DFT results

Calculations on rhombohedral Sr2HgO3 in R-3m (on the lattice of Ba2HgO3) with mBJ yield a calculated bandgap energy of 3.2 eV.
With DFT (r2SCAN), we obtain for trigonal Ge3N4 in P31c a calculated bandgap energy of 2.8 eV.
With r2SCAN+SOC, we obtain for orthorhombic PdCu3 in Cmcm a calculated bandgap energy of 0.0 eV. Measurements on PdCu3 (Fm-3m) find a band gap of 0 eV (a metal, no gap).
With r2SCAN+D3(BJ), we obtain for cubic Be4SeO7 in F-43m a calculated bandgap energy of 0.7 eV.
Calculations on tetragonal Nb3Ru4Cu in I4/mmm (-3.6% biaxial strain in the (001) plane) with hybrid DFT (HSE06) yield a calculated bandgap energy of 0.0 eV.
Calculations on stannite Cu2ZnSiTe4 in I-42m (-0.75% uniaxial strain along [110]) with hybrid DFT (HSE06) yield a calculated bandgap energy of 1.1 eV. As measured, unstrained Cu2ZnSiTe4 (stannite, I-42m) has a band gap of 1.47 eV (300 K, direct).
Calculations on cubic PtAg3 in Pm-3m (+1% uniaxial strain along [111]) with MS-PBEl yield a calculated bandgap energy of 0.0 eV.
With DFT (LDA), we obtain for BaAs3 in P21/c a calculated bandgap energy of 0.9 eV.
With TPSSh, we obtain for orthorhombic CsRbSbF5 in Amm2 a calculated bandgap energy of 5.8 eV.
Calculations on trigonal AsP in P-3m1 with LDA (VWN) yield a calculated bandgap energy of 0.0 eV. When P0.5As0.5 (alloy, Cmce) is measured, the band gap is 0.26 eV (absorption edge from polarised infrared reflection).
Calculations on trigonal Pt2Se3Te in P3m1 (-1% uniaxial strain along [1-100]) with r2SCAN+rVV10 yield a calculated bandgap energy of 0.0 eV.
Calculations on tetragonal TiNb3 in P4/nmm with HSEsol yield a calculated bandgap energy of 0.0 eV.